DFT results

* AlB2-type VB2 (P6/mmm), Na substituting for V, 1 in 8: r2SCAN energy of substitution 3.37 eV
* Mg3Cd3S4Te2 (Pm, No. 6), neutral Mg vacancy (V_Mg) (site 1 of 3), 24-atom cell: MVS (remark: doubtful: the moment doesn't fit the electron count, so bands are partly filled on this k-mesh) total spin moment m_s of the cell 1.313 Bohr magnetons, largest single-site spin moment (m_max) 0.312 Bohr magnetons
* SrAg2S2 (Fddd, No. 70), La-on-Sr substitution (La_Sr), 1 in 6: r2SCAN energy of substitution 0.56 eV
* Zr4PtGa (I422, No. 97): rev-vdW-DF2 mean density of states in a window of roughly ±0.4 eV centred on E_F 1.091 states/eV per atom
* Y5PdIn4 (P4/mmm, No. 123): LDA mean density of states in a window of roughly ±0.2 eV centred on E_F 0.603 states/eV per atom
* PuNiC2 (Amm2, No. 38): PBEsol cell parameter a 3.582 Å, b 4.501 Å, lattice parameter c 5.931 Å, ρ_calc 11.35 g/cc, mean distance to the closest neighbouring atom 1.834 Å, minimum nearest-neighbour distance 1.397 Å
* SnSi8C (Cm, No. 8), neutral Si vacancy (V_Si) (site 7 of 8), 30-atom cell: LDA mean density of states in a window of roughly ±0.4 eV centred on E_F 0.290 states/eV per atom
* Pd3NiS4 (P42/m, No. 84): optPBE-vdW calculated gap between the highest occupied and lowest unoccupied levels 0.119 eV
* Cs3RhF6 (R-3, No. 148), neutral Rh interstitial (Rh_i), 30-atom cell: PBEsol total spin moment m_s of the cell 1.001 Bohr magnetons, largest single-site spin moment (m_max) 0.858 Bohr magnetons
* La2Cu4As3P (Amm2, No. 38): MACE-MPA-0 (machine-learned potential) polycrystalline shear wave velocity 2.027 km s⁻¹, elastic Debye temperature θ_D 257.1 K
* WPd3Cu2 (P4/mmm, No. 123), Ti-on-W substitution (Ti_W), 1 in 4: r2SCAN mean density of states in a window of roughly ±0.4 eV centred on E_F 0.606 states/eV per atom
* Hf4TaSe10 (P-3m1, No. 164), neutral Se vacancy (V_Se) (site 2 of 5), 45-atom cell, from the pure elements: r²SCAN+D3(BJ)-ATM (remark: doubtful: it includes the strain energy of another functional's geometry) formation energy E_f 4.09 eV
* Mn3Fe6Co4Ni2 (P-1, No. 2): PET-OMat-S (machine-learned potential) polycrystalline shear wave velocity 3.167 km s⁻¹, elastic Debye temperature θ_D 464.4 K
* AlSiP3 (Pnma, No. 62): PBEsol+D3(BJ) (remark: doubtful: it includes the strain energy of another functional's geometry) ΔE_f -0.33 eV per atom
* HgBr2 (P-3m1, No. 164): vdW-DF calculated widest band gap in the vicinity of the Fermi level 1.865 eV, calculated gap between the highest occupied and lowest unoccupied levels 1.865 eV [experimental value: HgBr2 (Cmc21): band gap = 3.3 eV]
* Cr2Rh3 (I4/mmm, No. 139): PET-OMat-S (machine-learned potential) ΔE_f -0.09 eV per atom
* L12 FePt3, Rh-on-Pt substitution (Rh_Pt), 1 in 24: BEEF-vdW (remark: not the ground state) mean density of states in a window of roughly ±0.4 eV centred on E_F 1.066 states/eV per atom, spin polarisation of the electronic states near the Fermi level -38.41 %, total spin moment m_s of the cell 34.17 Bohr magnetons, largest single-site spin moment (m_max) 3.176 Bohr magnetons
* PtAuGa2 (P-3m1), Ag substituting for Au, 1 in 9: r²SCAN+SOC mean density of states in a window of roughly ±0.4 eV centred on E_F 0.345 states/eV per atom
* double perovskite Sr2AlNbO6, Pb-on-Al substitution (Pb_Al), 1 in 4: MS-B86bl (remark: doubtful: it includes the strain energy of another functional's geometry) energy of substitution 8.72 eV
* Y3Cu4Si4 (C2/m, No. 12), Ca-on-Y substitution (Ca_Y) (12-fold site), 1 in 9: r2SCAN mean density of states in a window of roughly ±0.4 eV centred on E_F 0.257 states/eV per atom
* Pb4MgSeS4 (I4/m, No. 87): r2SCAN ρ_calc 6.874 g/cc, mean distance to the closest neighbouring atom 2.738 Å, cell parameter a 9.315 Å, lattice parameter c 5.903 Å, mean nearest-neighbour (NN) distance of sulfur for a coordination number of 6 2.951 Å, mean nearest-neighbour (NN) distance of selenium for a coordination number of 6 2.978 Å
* Hf3Ge2 (P4/mbm, No. 127), Ta-on-Hf substitution (Ta_Hf) (6-fold site), 4.17% Ta: r2SCAN cell parameter a 7.106 Å, lattice parameter c 3.688 Å, mean distance between the dopant and its 6 nearest neighbours 2.774 Å, lattice volume change on a per-atom basis -0.663 %
* Pd3In (Pm-3m), (311) surface, 7.2 Å film: v2-sregTM workfunction 4.60 eV
* Ba2ThCu2Se5 (C2/m), neutral Cu-on-Se antisite (site 1 of 3), 30-atom cell, from the pure elements: r²SCAN+D3(BJ) formation energy E_f 4.45 eV
* Ti2ZrMoSe8 (C2/m, No. 12): r²SCAN+rVV10 mean density of states in a window of roughly ±0.4 eV centred on E_F 0.310 states/eV per atom, largest single-site spin moment (m_max) 1.581 Bohr magnetons
* Zn2ScAs2 (P-3m1): r²SCAN+D3(BJ) mean density of states in a window of roughly ±0.4 eV centred on E_F 0.416 states/eV per atom
* CdMn2Br6 (P-31m, No. 162), sheet, 1 layer: LDA ionisation energy 6.11 eV
* AmCl3 (P63/m, No. 176), (0001) surface, 4.1 Å film: LDA+U surface energy γ 0.17 J m-2
* MgIn2S2Te2 (C2): PBEsol elastic Debye temperature θ_D 187.2 K
* NiSn6Bi (C2/m, No. 12), (110) surface, 17.1 Å film: LDA workfunction 4.44 eV
* V8GaC4 (P-1), neutral V vacancy (site 2 of 4), 26-atom cell, from the pure elements: r²SCAN+SOC (remark: doubtful: it includes the strain energy of another functional's geometry) formation energy E_f 3.53 eV
* Ag3As2O8 (P-1, No. 2): r2SCAN cell parameter a 5.009 Å, b 5.948 Å, lattice parameter c 6.809 Å